GGA-PBEsol gives indium niobate (space group Cmcm) (remark: without LO-TO splitting) a maximum zone-center phonon frequency (no LO-TO splitting) of 890 cm^-1. Measurements on InNbO4 (P2/c) find a highest zone-centre phonon of 817 cm⁻¹ (powder, Raman spectroscopy).
Stillinger-Weber (force field) gives CdZn4Se3Te2 (space group Imm2) (remark: without LO-TO splitting) a maximum zone-center phonon frequency (no LO-TO splitting) of 320 cm^-1.
EAM (force field) gives L12 Au$_3$Cu (biaxially strained by -2% in the (110) plane) (remark: without LO-TO splitting) a maximum zone-center phonon frequency (no LO-TO splitting) of 186 cm^-1.
MACE-MPA-0 (machine-learned potential) predicts that NiTa$_2$W (space group P4/mmm) (remark: without LO-TO splitting) has a maximum zone-center phonon frequency (no LO-TO splitting) of 158 cm^-1.
PET-OMAD-S (machine-learned potential) predicts that CSb$_2$Sc$_2$Y$_2$ (space group I4/mmm) (remark: without LO-TO splitting) has a maximum zone-center phonon frequency (no LO-TO splitting) of 498 cm^-1.
r²SCAN gives GaAl4N5 (space group I4/m) (+1.5% uniaxial strain along [001]) (remark: without LO-TO splitting) a maximum zone-center phonon frequency (no LO-TO splitting) of 724 cm^-1.
r²SCAN predicts that Li2CaGeSe2S2 (space group Fmm2) (remark: without LO-TO splitting) has a maximum zone-center phonon frequency (no LO-TO splitting) of 397 cm^-1.
GGA-PBEsol gives RhRu (space group P$\bar{6}$m2) (remark: without LO-TO splitting) a maximum zone-center phonon frequency (no LO-TO splitting) of 252 cm^-1.
rVV10 gives HfPt$_2$S$_{10}$Ta$_2$ (space group C2/m) (+1.5% equibiaxial strain in (100), other strain components zero) (remark: without LO-TO splitting) a maximum zone-center phonon frequency (no LO-TO splitting) of 349 cm^-1.
r2SCAN+D3(BJ) gives cinnabar (mercury sulfide) (space group P3$_2$21) (biaxially strained by -0.8% in the (11$\bar{2}$0) plane) (remark: without LO-TO splitting) a maximum zone-center phonon frequency (no LO-TO splitting) of 342 cm^-1. In the lab, unstrained HgS (cinnabar, P3121) shows a highest zone-centre phonon of 347.6 cm⁻¹ (powder, Raman spectroscopy).
r²SCAN gives Ag$_2$SeSiTe$_2$ (space group Cmc2$_1$) (remark: without LO-TO splitting) a maximum zone-center phonon frequency (no LO-TO splitting) of 378 cm^-1.
SevenNet-0 (machine-learned potential) gives MgLaNi2Sb2 (space group P-3m1) (remark: without LO-TO splitting) a maximum zone-center phonon frequency (no LO-TO splitting) of 226 cm^-1.
rVV10 gives Ti4SnGeAs2Te4 (space group I-42m) (remark: without LO-TO splitting) a maximum zone-center phonon frequency (no LO-TO splitting) of 244 cm^-1.
optPBE-vdW gives rocksalt zirconium nitride ([001], [110] shear strain component = +2.25%) (remark: without LO-TO splitting) a maximum zone-center phonon frequency (no LO-TO splitting) of 478 cm^-1.
r²SCAN gives LiSrCuF6 (space group P312) (remark: without LO-TO splitting) a maximum zone-center phonon frequency (no LO-TO splitting) of 519 cm^-1.
GGA-PBEsol gives CdS$_3$TeZn$_3$ (space group Cm) (uniaxially strained by +1.5% along [100]) (remark: without LO-TO splitting) a maximum zone-center phonon frequency (no LO-TO splitting) of 300 cm^-1.